PbCd₅O₂(OH)₆F₄ in P1 | r²SCAN+rVV10 | volume per atom 11.1 Å³ per atom
ordered CdTe₀.₅Se₀.₅ in R3m | r²SCAN+rVV10 | volume per atom 31.4 Å³ per atom
PdSe in R-3m | r²SCAN+rVV10 | volume per atom 19.3 Å³ per atom [expt.: PdSe (P42/mbc): volume 19.50 Å³/atom (153 K, diffraction)]
LaPtP in P6₃/mmc | r²SCAN | volume per atom 21.2 Å³ per atom
Bi₂IrO₇ in Imma | r²SCAN+rVV10 | volume per atom 13.8 Å³ per atom
ZrGe₃ in Cmcm | r²SCAN | volume per atom 19.8 Å³ per atom
Mg2Sc2Te5 in Cm | r²SCAN | volume per atom 29.6 Å³ per atom
Ba₂(VO)₃(PF₆)F₁₂ in R32 | HSE | volume per atom 34.3 Å³ per atom